Q: What does r²SCAN give for Ca4In3Ga in P4/mmm?
A: The C11 is 52.7 GPa, the C12 is 30.8 GPa, the C13 is 32.2 GPa, the C33 is 51.6 GPa, the C44 is 40.9 GPa and the C66 is 40.8 GPa.

Task: estimate the r2SCAN+rVV10 result for triclinic C14H14N4O4 in P-1.
Answer: average Bader volume of C 8.9 Å3, average Bader volume of H 5.4 Å3, average Bader volume of O 17.5 Å3 and average Bader volume of N 13.4 Å3

Q: What does r2SCAN+rVV10 give for monoclinic rubidium sodium cadmium sulfide (RbNaCd3S4) in Cm?
A: The energy separation between the two highest valence bands is 0.23 eV.

Task: estimate the r²SCAN result for tetragonal CuAlGeS4 in I-4.
Answer: bulk modulus B 51 GPa

Q: What does r²SCAN give for YInSn2 in I4/mmm?
A: The interband imaginary permittivity ε″ at 3 eV is 14 and the interband imaginary permittivity ε″ at 5 eV is 5.4.

Q: What does r²SCAN give for monoclinic Y2Zr3Ga4 intermetallic in P21/c?
A: The first-neighbor distance r(Ga–Ga) is 2.58 angstrom, the NN Zr–Ga separation is 2.76 angstrom and the NN Y–Ga separation is 2.98 angstrom.

Q: What does r2SCAN+rVV10 give for Li2SrPbSb2 in P-3m1?
A: The magnitude of the Sb quadrupole coupling constant is 28.7 MHz and the highest pure quadrupole resonance frequency of antimony is 8.60 MHz.

Task: estimate the r²SCAN result for orthorhombic ordered Ba0.5Sr0.5Zn2 in Immm.
Answer: C44 11.7 GPa, C55 13.8 GPa and C66 13.9 GPa

Task: estimate the r2SCAN+U result for monoclinic magnesium manganese vanadium oxide (MgMnV2O6) in Cm.
Answer: mean net atomic charge of Mg from Bader analysis 1.76 e, mean net atomic charge of Mn from Bader analysis 1.54 e, mean net atomic charge of V from Bader analysis 2.19 e and mean net atomic charge of O from Bader analysis -1.28 e

Task: estimate the r²SCAN result for Pt2TiIn in Pmmn.
Answer: λ at the reflectance dip 490 nm and reflectivity at the bottom of the spectral dip 48 %

Q: What does r²SCAN give for rhombohedral magnesium germanide (Mg9Ge5) in R-3?
A: The electron band mass is 0.23 m₀.

Q: What does r2SCAN + spin-orbit coupling give for hexagonal rubidium magnesium beryllium fluoride (RbMgBe3F9) in P-6c2?
A: The VB spin splitting is 13 meV and the SOC-induced conduction-band spin splitting is 0.00 meV.

Task: estimate the r2SCAN+U result for orthorhombic MnSbO2(PO4) in Pbcn.
Answer: Mn-projected spin moment magnitude from a calculation with spin-orbit coupling 4.28 μB

Q: What does r2SCAN shifted to the HSE06 gap give for monoclinic Rb2Cd2PoO6 in C2/m?
A: The long-wavelength refractive index is 1.89, the ion-clamped dielectric constant is 3.58, the refractive index n (λ = 589 nm) is 1.96, the Δn (long-wavelength limit) is 0.081, the birefringence at a wavelength of 589 nm is 0.092 and the optical absorption edge at 1 μm⁻¹ (direct transitions only) is 3.09 eV.

Task: estimate the r²SCAN result for orthorhombic Ca4RhCu3 intermetallic in Pmm2.
Answer: bulk modulus B 43 GPa

Task: estimate the r2SCAN+rVV10 result for orthorhombic Ca(NH3BH3)2(BH4)2 in Aea2.
Answer: electron band mass 1.30 m₀

Task: estimate the r2SCAN+rVV10 result for monoclinic magnesium antimonide (Mg3Sb2) in C2/m.
Answer: elastic shear modulus 16.8 GPa, elastic modulus (E) 44.5 GPa, Poisson coefficient 0.32, D_calc 3.90 g/cc, bulk modulus 40.8 GPa and A^U 2.9
Measurements on Mg3Sb2 (P-3m1) find a shear modulus of 15.7 GPa (resonant ultrasound spectroscopy), a Young's modulus of 41 GPa (approximate value) and a density of 3.99 g/cm³. Measurements on Mg3Sb2 (trigonal CaAl2Si2-type, P-3m1) find a bulk modulus of 38 GPa (300 K, equation of state fit to powder XRD).

Task: estimate the r²SCAN result for orthorhombic BaAu intermetallic in Cmcm.
Answer: color coordinate L* 69, a* 9, color parameter b* 20 and metric chroma C*_ab 22

Task: estimate the r²SCAN result for tetragonal LaNi2SbP in P4/nmm.
Answer: D_calc 7.57 g/cc

Q: What does r²SCAN give for monoclinic barium gallium aluminum oxide (BaGaAlO4) in C2?
A: The density of states effective mass for electrons is 0.43 m₀, the effective conduction band density of states (300 K) is 7.1e+18 cm^-3, the energy separation to the next conduction band is 1.89 eV, the effective mass (holes) is 3.4 m₀, the hole density-of-states effective mass is 3.9 m₀ and the N_V (300 K) is 1.9e+20 cm^-3.

Q: What does r²SCAN give for tetragonal tantalum nickel phosphide (TaNi4P2) in P42/mnm?
A: The mean net atomic charge of Ta from Bader analysis is 1.54 e, the mean net atomic charge of Ni from Bader analysis is -0.02 e and the mean net atomic charge of P from Bader analysis is -0.74 e.

Task: estimate the r²SCAN result for tetragonal ScMg2CBi in P4/mmm.
Answer: average Bader volume of Sc 11.4 Å3, average Bader volume of Mg 6.1 Å3, average Bader volume of C 23.6 Å3 and average Bader volume of Bi 44.2 Å3

Task: estimate the r2SCAN+rVV10 result for rhombohedral platinum rhodium telluride (Pt3RhTe8) in R-3m.
Answer: g(E_F) 0.27 per eV per atom

Task: estimate the r²SCAN result for hexagonal strontium palladium copper boride (SrPd3CuB) in P6/mmm.
Answer: interband imaginary permittivity ε″ at 0.5 eV 55, interband imaginary permittivity ε″ at 0.75 eV 30, interband imaginary permittivity ε″ at 1 eV 22, interband imaginary permittivity ε″ at 1.25 eV 15, interband imaginary permittivity ε″ at 1.5 eV 14 and interband imaginary permittivity ε″ at 2 eV 23